[DFT (r2SCAN)] O₉PbSr₂Ti₃ [P4/mmm], pressure: 8 GPa: lattice parameter a = 3.871 angstrom, c-axis length = 11.62 angstrom, mass per unit volume = 6.390 g/cm3, average nearest-neighbor distance ⟨dNN⟩ = 2.092 angstrom, shortest Ti–neighbor distance in the first coordination shell = 1.928 angstrom, distance from Ti to its farthest first-shell neighbor = 1.953 angstrom
[PBE+D3(BJ)] SSeSn [P6₃mc], ε_biax = -0.8% in the (0001) plane: lattice parameter a = 3.724 angstrom, c-axis length = 11.87 angstrom, mass per unit volume = 5.355 g/cm3, average nearest-neighbor distance ⟨dNN⟩ = 2.635 angstrom, shortest Sn–neighbor distance in the first coordination shell = 2.606 angstrom, distance from Sn to its farthest first-shell neighbor = 2.694 angstrom
[DFT (r2SCAN)] HfO₆Pb₂V [P4mm]: largest single-site spin moment (m_max) = 0.990 Bohr magnetons
[DFT (PBE)] Ni₃Pt [P2/m], pressure: 8 GPa: volume per atom = 12.0 Å³ per atom
[HSE06@PBE] AsIn₃P₂ [Cm], Cm ordering, 44% unlike pairs: calculated E_gap = 0.89 eV
[DFT (PBEsol)] InNbO₄ [Cmmm], ε_biax = +2.4% in the (010) plane: calculated E_gap = 1.87 eV
[PET-OMat-S (machine-learned potential)] AuGaLuSc [F4̄3m]: bulk modulus K = 84 GPa
[DFT (r2SCAN)] GeMo₂Si₇W₂ [P4mm], ε_biax = -2.4% in the (001) plane: lattice parameter a = 3.146 angstrom, c-axis length = 15.87 angstrom, mass per unit volume = 8.759 g/cm3, average nearest-neighbor distance ⟨dNN⟩ = 2.579 angstrom, shortest Ge–neighbor distance in the first coordination shell = 2.618 angstrom, distance from Ge to its farthest first-shell neighbor = 2.701 angstrom
[DFT (PBE)] AlN₃ScY [Cmmm] (remark: doubtful: the gap is so narrow that the bands may be inverted): electron effective mass m* = 0.18 m0
[DFT-LDA] PdRuFe4 [Cmme], +2.4% biaxial strain in the (001) plane: average DOS within approximately ±0.4 eV of the Fermi level = 1.030 states/eV per atom, degree of spin polarisation around EF = -16.93 %, largest single-site spin moment (m_max) = 2.796 Bohr magnetons
[DFT (PBEsol)] wurtzite CdO (remark: without LO-TO splitting): ω_max(Γ) = 436 cm-1 [measured: CdO (rocksalt, Fm-3m): highest zone-centre phonon 262 cm⁻¹ (infrared measurements)]
[PET-OMat-S (machine-learned potential)] AgIn₂SbSn₂ [P6̄m2]: E_form = 0.06 eV/atom
[DFT (PBEsol)] 4H-CSi [P6₃mc], uniaxial strain ε = +2% along [112̄0]: mean transverse strain ε_trans = -0.315 %
[DFT (PBE)] Ni4AgCuSn2 [P4/mmm], -1% biaxial strain in the (100) plane: c-axis length = 6.291 angstrom, mass per unit volume = 9.536 g/cm3, average nearest-neighbor distance ⟨dNN⟩ = 2.590 angstrom, shortest Ni–neighbor distance in the first coordination shell = 2.564 angstrom, distance from Ni to its farthest first-shell neighbor = 3.322 angstrom, εzz (z normal to the (100) plane) = 0.925 %
[DFT (PBEsol)] CoFeMnNi [Pmm2], ε_biax = +1.6% in the (001) plane: distance from Co to its farthest first-shell neighbor = 2.484 angstrom, εzz (z normal to the (001) plane) = -0.820 %
[DFT-LDA] BiF₈Ta [Cmmm], pressure: 1.5 GPa (remark: doubtful): direction-averaged hole mass mh (harmonic mean) = 1.194 m0